DFT results

formula  space group  theory  result  experiment
C22H40N2O4  P-1  r2SCAN+rVV10  atomic volume 8.0 A^3/atom  -
Cs2PbBr2F2  I4/mmm  r2SCAN+rVV10 shifted to the HSE06 gap  direct absorption edge (α = 1 μm⁻¹) 4.22 eV; computed absorption threshold measured from the band-gap energy 0.02 eV; direct absorption edge (α = 10 μm⁻¹) 5.13 eV; direct contribution to the absorption coefficient at 589 nm 0.00 per μm; ideal solar cell efficiency for a 0.5 μm thick absorber with direct absorption only 0.0 %  -
AcCuIO6  C2  HSE06  computed band gap 3.50 eV  -
K2C6O4Br2·2H2O  P21/c  r2SCAN+rVV10  modulus of elasticity in shear 11.8 GPa; Young's modulus E 30.5 GPa; transverse contraction ratio 0.29; density ρ 2.64 g/cm³; inverse volume compressibility 21.5 GPa; A^U 0.83  -
LaIr6Ge6  P6/mmm  r2SCAN  color coordinate L* 80; CIE 1976 a* coordinate -4; b* coordinate in CIELAB colour space 5; CIELAB chroma C* 7  -
Cu2Mn(PO4)2  P1  r2SCAN+U  average atomic basin volume of copper from Bader analysis 10.8 Å3; average atomic basin volume of manganese from Bader analysis 10.7 Å3; average atomic basin volume of phosphorus from Bader analysis 2.7 Å3; average atomic basin volume of oxygen from Bader analysis 13.7 Å3  -
Na2HfS3  C2/m  r2SCAN  computed minimum vertical gap between the valence and conduction bands 2.60 eV; computed band gap with SOC 2.41 eV  -
MgCuGa  P-62m  r2SCAN  Fermi-level density of states 0.27 per eV per atom  -
TbPS4  I41/acd  r2SCAN  atomic volume 23.0 A^3/atom  volume = 22.71 Å³/atom (diffraction)
BiP  C2/m  r2SCAN+rVV10  bandwidth of hyperbolic dispersion 0.00 eV; avg. Im ε_inter for λ from 800 to 2500 nm 26  -
CsAuSiSe3  C2/m  r2SCAN with spin–orbit coupling  spin splitting ΔE_VB 0.00 meV; spin-splitting coefficient α_VB 0.00 eV Å; spin splitting of the conduction band 0.00 meV; coefficient α of the linear-in-k spin splitting in the conduction band 0.00 eV Å  -
Ba8PdAu2N  Cmmm  r2SCAN  distance between the nearest barium and nitrogen atoms 2.79 Å; distance between the nearest barium and palladium atoms 3.17 Å; distance between the nearest barium and gold atoms 3.26 Å  -
PdGeIrO6  P-31c  r2SCAN  N_4d(E_F) of Pd in states/(eV·Pd atom) 0.36; N_4s(E_F) of Ge in states/(eV·Ge atom) 0.045; N_4p(E_F) of Ge in states/(eV·Ge atom) 0.019; N_5d(E_F) of Ir in states/(eV·Ir atom) 0.99; N_2p(E_F) of O in states/(eV·O atom) 0.18  -
Sc6PtAl3  P21/m  r2SCAN  average atomic basin volume of scandium from Bader analysis 13.2 Å3; average atomic basin volume of platinum from Bader analysis 32.8 Å3; average atomic basin volume of aluminum from Bader analysis 29.4 Å3  -
Cr5As  C2/m  r2SCAN  N_3d(E_F) of Cr in states/(eV·Cr atom) 0.27; N_4s(E_F) of As in states/(eV·As atom) 0.043; N_4p(E_F) of As in states/(eV·As atom) 0.17  -
CoSbF5  C2/c  r2SCAN+U  Néel temperature 6.5 K; mean-field estimate of the ordering temperature 25 K; Curie–Weiss temperature -24 K; magnon bandwidth W 4.4 meV; highest magnon speed 2.4 km s⁻¹; min. magnon speed 0.44 km s⁻¹  -